Simulation summary

SnGe2Si9 in P31m / MACE-MPA-0 (machine-learned potential) / volume 22 Å^3/atom
SnAgAu2 in #187 / PET-OMat-S (machine-learned potential) / volume 22 Å^3/atom
Y3LaO4I4 in #107 / PBE+D3(BJ) / volume 24 Å^3/atom
Li5Al4 in P-3m1 / SevenNet-0 (machine-learned potential) / volume 16 Å^3/atom
InAu3 in #139 / PET-OMAD-S (machine-learned potential) / volume 18 Å^3/atom; vs measured: InAu3 (Pmmn): volume 17.98 Å³/atom (diffraction)
ilmenite-type LiAsO3 / SCAN / volume 9 Å^3/atom; vs measured: volume 9.48 Å³/atom (diffraction)
alpha-quartz SiO2 in P3121 / BKS (force field) / volume 13 Å^3/atom; vs measured: volume 12.62 Å³/atom (diffraction)
PtZrGe2 in #31 / PBEsol / volume 17 Å^3/atom
Sn2HfN4 in #11 / r2SCAN / volume 16 Å^3/atom
GaBAl4N6 in #8 / PBE / volume 10 Å^3/atom
orthorhombic TaLaO4 / PBEsol / volume 13 Å^3/atom; vs measured: volume 13.63 Å³/atom (diffraction)
Al7InP3As2Sb3 in Pm / r2SCAN / volume 25 Å^3/atom